Within PET-OMat-S (machine-learned potential), simple cubic germanium [Pm-3m] is found to have a volume of 19.7 Å³ per atom. Measurements on Ge (Fd-3m) find a volume of 22.64 Å³/atom (298 K, diffraction).
Within GW (G0W0 from PBE), B1 magnesium selenide (+1.5% strain applied along the [110] axis) is found to have a theoretical smallest direct gap of 3.466 eV. In experiments on unstrained MgSe (zinc blende, F-43m), the band gap is 4.05 eV (300 K).
NbTaTi2Si4 [Pmm2] was studied in PET-MAD-S 1.6 (machine-learned potential), where its volume equals 15.2 Å³ per atom.
Within PET-MAD-S 1.6 (machine-learned potential), Hf2Si4C3Ge3 [P3m1] (remark: doubtful: it includes the strain energy of another functional's geometry) is found to have a formation energy of 0.19 eV per atom.
A 2D slab of SnSe (stannous selenide) (-1% in-plane biaxial strain) was studied in SevenNet-0 (machine-learned potential), where its energy relative to the unstrained cell equals 1.450 meV/atom and its mean in-plane stress, positive in tension equals -0.526 N/m.
Within revPBE, SrRh2P2 [I4/mmm] is found to have a density of states within about 0.2 eV of the Fermi level of 0.713 states/eV per atom.
In2SeS [P-6m2] (-2% biaxial strain in the (0001) plane) was studied in r2SCAN+D3(BJ), where its theoretical band gap equals 1.38 eV.
Within r²SCAN, B2 CuZn (remark: without LO-TO splitting) is found to have a highest zone-center phonon frequency of 206 cm⁻¹.
Pb2HfSnO6 [Pmm2] (+0.8% uniaxial strain along [100]) was studied in GGA-PBEsol, where its longest distance from Sn to its first shell of neighbours equals 2.129 Å and its mean transverse strain equals -0.199 %.
A 2D slab of MnI2 (manganous iodide) (uniaxial strain εxx = +1%, x ∥ shortest lattice vector) was studied in GGA-PBEsol, where its ionization potential equals 5.41 eV.
W3MoS4Se4 [Pmm2] (-2% biaxial strain in the (010) plane) was studied in PET-OMat-S+D3(BJ) (machine-learned potential), where its energy relative to the unstrained cell equals 11.65 meV/atom and its mean in-plane stress, positive in tension equals -5.179 GPa.
Within GGA-PBEsol, a sheet of BiSbTe3 (+1.5% uniaxial strain in its plane, at right angles to a shortest lattice vector, other dimensions held) is found to have an electron affinity of 4.51 eV.
LuScAl2O6 [I-42m] was studied in SevenNet-l3i5+D3(BJ) (machine-learned potential) (remark: without LO-TO splitting), where its highest zone-center phonon frequency equals 825 cm⁻¹.
ScFePd [Imma] was studied in SCAN, where its density of states within about 0.2 eV of the Fermi level equals 0.699 states/eV per atom, its spin polarisation near the Fermi level equals -25.08 % and its largest spin moment on one atom equals 2.854 μB.
Ge3C [P-6m2] was studied in GGA-PBE, where its volume equals 18.0 Å³ per atom.
Na3PaF8 (sodium octafluoroprotactinate) [I4/mmm] (+2.4% strain applied along the [001] axis) was studied in SevenNet-l3i5 (machine-learned potential), where its energy relative to the unstrained cell equals 1.972 meV/atom and its uniaxial stress, positive in tension equals 1.874 GPa.